Calculated properties

Compound, Space group, Case, Method, Remark, Result, measured
M-yttrium niobate, -, "Ta substituting for Nb (TaNb), site fraction 1/4", PET-OMat-S (machine-learned potential), -, substitutional energy -0.98 eV, -
Al2GaAs3, Cmc21, -, PET-OMAD-S (machine-learned potential), -, volume per atom 22.9 Å3/atom, -
hcp lithium metal, -, -, PBE, -, density of states N(E) averaged over approximately EF ± 0.4 eV 0.440 states/eV per atom, -
Au4CoCuSn2, I4mm, -, PBEsol, "doubtful: the average over energy may be far from the value at the Fermi level itself, and can even change the other way", density of states N(E) averaged over approximately EF ± 0.4 eV 0.630 states/eV per atom, -
Sc3NSe3, "P-62m, no. 189", "neutral Sc on the Se site (ScSe), 28-atom host supercell, chemical potentials taken from the elemental phases", PBE+D3(BJ), -, formation energy 1.44 eV, -
iridarsenite (iridium diarsenide), -, "(001)-oriented surface, film thickness 5.7 Å", PBEsol, -, work function φ 4.80 eV, -
Cs2PdF6(110) surface, "Fm-3m, no. 225", film thickness 12.6 Å, PET-OMat-S (machine-learned potential), -, surface energy per unit area 0.13 J m-2, -
CdZnAsI, "R3m, no. 160", -, PET-MAD-S 1.6 (machine-learned potential), -, bulk elastic modulus 29 GPa, -
ordered Ga0.8Al0.2P0.2As0.8(100) surface, "Imm2, no. 44", film thickness 8.0 Å, HSE06@PBE, "doubtful: the k-points may have missed a band edge, or a crossing of bands", theoretical energy band gap 1.73 eV, -
SnSSe, "P21/m, no. 11", "2D slab, 1L", HSE06+D3(BJ), -, theoretical energy band gap 1.65 eV, "SnSSe (alloy, P-3m1): band gap = 1.59 eV (nanostructure, diffuse reflectance)"
zinc-blende GaN, F-43m, "(110) surface, 6.4 Å film", PBEsol+D3(BJ), -, valence band maximum below the vacuum level 5.88 eV, GaN (P63mc): ionisation energy = 7.5 eV (p-type; sum of electron affinity and band gap)
GeBi2S2Te2, -, "As substituting for S (AsS) (6-fold site) in a sheet, site fraction 1/8", PBE, doubtful, work function φ 5.50 eV, -
ordered InP0.6Sb0.4, "R3m, no. 160", "Si substituting for Sb (SiSb) (site 2 of 2), doped with 25% silicon", PBE, -, theoretical gap between the highest occupied and lowest unoccupied levels 0.000 eV, -
TiO2-II, Pbcn, -, MACE-MPA-0+D3(BJ) (machine-learned potential), -, volume per atom 10.4 Å3/atom, TiO2 (P42/mnm): volume = 10.41 Å³/atom (diffraction)
Mg2CdZn3O6, "P31m, no. 157", -, PET-OMat-S (machine-learned potential), -, volume per atom 13.0 Å3/atom, -
vacancy-ordered double perovskite cesium hexabromoplatinate, "Fm-3m, no. 225", "In substituting for Pt (InPt), site fraction 1/4", TPSS, doubtful, M_tot per cell 0.001 μB; maximum local spin moment 0.000 μB, -